| crystal | symmetry | case | observed | method | formation energy [eV/atom] |
|---|---|---|---|---|---|
| strontium ferrate(VI) | I4_1/a | - | - | r²SCAN | -1.84 |
| ordered SrTe0.5Se0.5 | R-3m | - | - | r²SCAN | -2.19 |
| Sn2TlCd2Ni6 | R-3m | - | - | r²SCAN | -0.06 |
| HgOsTa2 | P4/nmm | - | - | r²SCAN | -0.09 |
| Pt2Ni4W3 | Immm | - | - | revTPSS | -0.17 |
| zirconium ditelluride | Pnma | - | ZrTe2 (P-3m1): formation enthalpy = -294.1 kJ/mol, or -1.016 eV/atom (powder, 298.15 K, fluorine combustion calorimetry) | r²SCAN | -0.96 |
| Au2HfScN | P3m1 | - | - | r²SCAN | -1.08 |
| SnW3V2 | P4/nmm | - | - | r²SCAN | 0.01 |
| NaPrTe2 | Fd-3m | - | - | r2SCAN+rVV10 | -1.58 |
| IrRuTaMg | F-43m | - | - | r²SCAN | -0.63 |
| Mg4Re2Te3O20 | P-3 | - | - | r2SCAN+rVV10 | -1.80 |
| Ag24Pd11Te | Cm | - | - | r²SCAN | -0.07 |
| LiCu2TaTe4 | P-42m | - | - | r2SCAN+rVV10 | -0.44 |
| Sc8Gd7SrHO15 | Cm | - | - | HSE | -2.77 |
| CuLi2I3 | Cmc2_1 | - | - | r2SCAN+rVV10 | -0.95 |
| ReNaO3 | P2_1/m | - | - | HSE | -1.62 |
| Ti9Si5Te2 | P42/mcm | - | - | r²SCAN | -0.54 |
| Mg2PdF6 | P42/mnm | - | - | r²SCAN | -3.01 |
| ZnBaLi4 | Pmmm | - | - | r²SCAN | -0.04 |
| Cu4CoGe | P2_1/m | spin-restricted | - | r²SCAN | 0.07 |
| CdZnS2 | Cmmm | - | - | r2SCAN+rVV10 | -0.82 |
| NaNb4In | P4/nmm | - | - | r2SCAN+rVV10 | -0.02 |
| Sn3Ca24PoO32 | Pm-3m | - | - | r²SCAN | -2.93 |
| ordered Sr2Ag3Hg0.5Cd0.5As3O12 | P-1 | - | - | r2SCANh | -1.55 |
| KYMgSeS2 | R3m | - | - | r²SCAN | -1.94 |
| pyrochlore neodymium iridate | - | - | - | r²SCAN | -2.19 |
| Rh2Pd3Au4Hg2Cd8 | Cmmm | - | - | r²SCAN | -0.23 |
| Fe6Ge2B | P-62m | - | - | r²SCAN | -0.10 |
| K3Nb14Bi4 | P4/mmm | no spin | - | r2SCAN+rVV10 | -0.07 |
| ordered CuSe0.25S0.75 | P4mm | - | - | r2SCAN+rVV10 | -0.12 |
| PdBaS2 | Cmcm | - | - | r²SCAN | -1.45 |
| IrCo3 | P-1 | - | - | r²SCAN | 0.04 |